formula, symmetry, case, theory, remark, result, measured
InSc3STe5, Cm, -, DD-r2SCANH, -, theoretical smallest direct gap 1.329 eV, -
tellurite (tellurium dioxide), -, -1.5% (001) biaxial strain, HSE06+D3, -, lattice constant a 5.385 Å; lattice constant b 5.506 Å; lattice constant c 12.50 Å; density 5.721 g/cm³; mean distance to the nearest neighbour 1.894 Å; shortest distance from Te to its first shell of neighbours 1.890 Å, "TeO2 (Pbca): a = 5.464, b = 5.607, c = 12.035 Å (diffraction, on the paper's own axes); unstrained TeO2 (tellurite, Pbca): density 5.9 g/cm³"
ordered Ge1.5Si1.5N4, R3, "+3% uniaxial deformation along [0001], cell otherwise fixed", TASK, -, theoretical band gap 4.0 eV, -
Lu4CTe3, Cmmm, -, BLYP, -, theoretical band gap 0.0 eV, -
CoMn2VO6, P1, keeping the CoMn2NbO6 lattice, r2SCAN, doubtful, density of states within about 0.2 eV of the Fermi level 0.148 states/eV per atom; spin polarisation near the Fermi level -99.70 %; largest spin moment on one atom 3.978 μB, -
TiCoNiCu, Pmmm, -, PBEsol, without LO-TO splitting, highest zone-center phonon frequency 290 cm-1, -
Hf4CN, I41md, -, PBEsol, -, volume 16 Å³/atom, -
CeAu2Ga2, I4/mmm, keeping the CeAu2Si2 lattice, OFR2, doubtful, density of states within about 0.2 eV of the Fermi level 0.978 states/eV per atom; largest spin moment on one atom 0.771 μB, -
ordered PuSe0.25S0.75, Pm-3m, +0.8% (001) biaxial strain, r2SCAN, -, "density of states within about 0.2 eV of the Fermi level 1.736 states/eV per atom; spin polarisation near the Fermi level 83.78 %; largest spin moment on one atom 5.461 μB; energy relative to the unstrained cell -49.93 meV/atom; mean in-plane stress, positive in tension 0.867 GPa", -
LaSO, Cmce, "+2.4% shear, axes [100] and [001]", SCAN, -, theoretical band gap 1.8 eV, "unstrained LaSO (Cmce): band gap 2.56 eV (powder, diffuse reflectance)"
Hf2Nb3Te4, Cm, "+2.4% shear, axes [001] and [010]", r2SCAN+D3(BJ)-ATM, -, theoretical band gap 0.0 eV, -
CoNi2In3, P4/mmm, -, PBEsol, -, formation energy -0.1 eV/atom, -